DFT results

According to r2SCAN, Na2Ba4(O2)5 [C2/m, No. 12] has a volume of 15.8 Å³ per atom.
According to r2SCAN, intermetallic Zr2ReAl3 [P63/mmc, No. 194] has a volume of 17.4 Å³ per atom.
At the r2SCAN level, Ru4GaGe3 [Im-3m] shows a volume of 13.5 Å³ per atom.
According to r2SCAN+U, lanthanum copper oxide (LaCu31O48) [R3, No. 146] has a volume of 9.6 Å³ per atom.
At the r2SCAN+rVV10 level, NaLu2CuSe4 [P2/m] shows a volume of 23.0 Å³ per atom.
At the r2SCAN level, ZrV2O4 [P3121] shows a volume of 11.3 Å³ per atom.
At the r2SCAN level, intermetallic CoRh2Zn [P4/mmm, No. 123] shows a volume of 13.2 Å³ per atom.
At the r2SCAN level, Th6Zn3Ga2Al2Si7 [P3m1, No. 156] shows a volume of 21.2 Å³ per atom.
Experimentally, Bi2WO6 (Pca21) has a volume of 13.55 Å³/atom (diffraction). At the r2SCAN level, Bi2WO6 [Pca21] shows a volume of 13.9 Å³ per atom.
According to r2SCAN+rVV10, CuSbAs2 [P-4m2, No. 115] has a volume of 23.8 Å³ per atom.
At the r2SCAN+rVV10 level, In2AsSe [P-3m1, No. 164] shows a volume of 29.1 Å³ per atom.
At the r2SCAN level, intermetallic NiPt [R-3m, No. 166] shows a volume of 13.4 Å³ per atom.
When MgTe (P63mc) is measured, the volume is 32.42 Å³/atom (diffraction). At the r2SCAN level, magnesium telluride (MgTe) [Pm-3n, No. 223] shows a volume of 41.8 Å³ per atom.
At the r2SCAN+rVV10 level, nickel iridium germanide (NiIrGe2) [P21/c, No. 14] shows a volume of 14.4 Å³ per atom.
According to r2SCAN, intermetallic Nb2MoIn [I4/mmm, No. 139] has a volume of 19.4 Å³ per atom.
At the r2SCAN level, Zr2Ta3C3N [P3m1, No. 156] shows a volume of 12.7 Å³ per atom.
At the r2SCAN level, La2NiCu2 [Cmcm] shows a volume of 21.7 Å³ per atom.
According to r2SCAN+rVV10, indium niobium oxide (InNbO2) [P-6m2, No. 187] has a volume of 13.4 Å³ per atom.
According to r2SCAN, KRu2S2 [I4/mmm] has a volume of 19.4 Å³ per atom.
According to r2SCAN, Hf8In4N5 [R-3m] has a volume of 16.0 Å³ per atom.
According to r2SCAN, Be2GaVN4 [I-42m] has a volume of 9.3 Å³ per atom.
At the r2SCAN level, zinc blende AlP shows a volume of 20.5 Å³ per atom.
According to HSEsol, rubidium thorium phosphide (RbTh2P3) [P-3m1, No. 164] has a volume of 28.8 Å³ per atom.
In the lab, NaCuO2 (C2/m) shows a volume of 11.44 Å³/atom (diffraction). According to r2SCAN+U+rVV10, sodium copper oxide (NaCuO2) [C2/m, No. 12] has a volume of 11.1 Å³ per atom.